crystal; symmetry; case; measured; functional; remark; result
ordered Si0.5Sn0.5; No. 40; -; -; GGA-PBEsol; -; V/N 27 Å3/atom
cubic AsB; No. 216; -; volume = 13.63 Å³/atom (diffraction); r²SCAN; -; V/N 14 Å3/atom
CdHgS6Zn4; No. 6; -; -; MACE-MPA-0+D3(BJ) (machine-learned potential); -; V/N 21 Å3/atom
ordered KCl0.75Br0.25; No. 166; neutral missing bromine atom, +1% biaxial strain in the (0001) plane (cubic {111}), 32-atom supercell; -; GGA-PBEsol; -; maximum local spin moment 0.015 μB
Ni2O8SiTiZn2; No. 44; -; -; rigid-ion Morse (force field); -; "transverse sound velocity v_t of the polycrystalline aggregate 4.012 km s⁻¹; elastic-constant Debye temperature T_D 618.2 K"
Mo2Ni2W(100) surface; No. 12; 4.0-Å-thick slab; -; GGA-PBE; -; WF 4.8 eV
TiFeCl6; R3; sheet, 1 layer; -; rev-vdW-DF2; -; maximum local spin moment 3.558 μB
Zr2SnPtS8; C2/m; -; -; GGA-PBE; -; "mean separation ⟨d⟩ between tin and its 6 closest neighbors 2.607 angstrom; mean separation ⟨d⟩ between platinum and its 6 closest neighbors 2.436 angstrom"
NbO8TaV2; No. 6; -; -; LDA; -; calculated bandgap energy 0.0 eV
α-MoO3; Pnma; -; band gap = 2.8 eV (powder, diffuse reflectance); rev-vdW-DF2; -; calculated bandgap energy 1.8 eV
C2HfNb(11-20) surface; No. 187; 8.0-Å-thick slab; -; r²SCAN; -; WF 3.7 eV
marcasite-type RuP2; Pnnm; neutral P vacancy, 24-atom cell, P-rich; -; r²SCAN; -; formation enthalpy 3.5 eV
AlGa2InSb4; No. 6; -; -; MACE-MPA-0 (machine-learned potential); -; E_mix (ref. GaAlSb2 and GaInSb2, both P3m1) -1.017 meV atom⁻¹
ordered InSb0.25P0.75; No. 215; silicon incorporated on the antimony sublattice, substituted fraction x = 1/4; -; MACE-MPA-0 (machine-learned potential); -; energy of substitution 0.5 eV
PdPtSi2; No. 11; -; -; GGA-PBE; -; V/N 15 Å3/atom
orthorhombic tridymite (O2Si); No. 20; (110) surface, 8.8-Å-thick slab; bulk O2Si (phase not stated): band gap = 9.0 eV (300 K); HSE06@PBE; -; calculated bandgap energy 4.4 eV
Si3H; -; sheet, with Br for the outermost H; -; HSE; -; calculated bandgap energy 1.6 eV
CoRuTa2; No. 123; -; -; PET-OMat-S (machine-learned potential); not the ground state; lowest zone-centre optic mode frequency (negative when imaginary) 62.36 cm-1
rutile O2Sn(100) surface; No. 136; 9.5-Å-thick slab; O2Sn (P42/mnm): electron affinity = 4.8 eV; GGA-PBEsol; -; conduction band minimum below the vacuum level 6.4 eV
CrB-type CaSi(001) surface; -; 7.8-Å-thick slab; -; GGA-PBE; -; "mean NN distance 2.746 angstrom; film thickness measured between the outermost atomic centers 6.245 angstrom; shortest interatomic contact 2.375 angstrom"
tetragonal O3PbTi; No. 99; -; -; mBJ; -; "calculated maximum gap around the Fermi energy 2.262 eV; calculated ε(lowest unoccupied) − ε(highest occupied) 2.262 eV"
SSeW; No. 160; two-dimensional crystal, thickness of 2 layers; -; PBE+D3(BJ); doubtful; average electron effective mass 0.64 m0
ordered Sn0.25Si0.25Ge0.5; No. 122; -; -; GGA-PBEsol; doubtful: it includes the strain energy of another functional's geometry; E_f 0.0 eV atom⁻¹
Co2Fe3Ni; No. 123; neutral missing nickel atom, 24-atom host supercell; -; LDA; -; "electronic DOS in a window of about ±0.4 eV centered on the Fermi energy 1.087 states/eV per atom; spin polarisation in the vicinity of the Fermi level -62.11 %; net spin magnetic moment per cell 47.62 μB; maximum local spin moment 2.640 μB"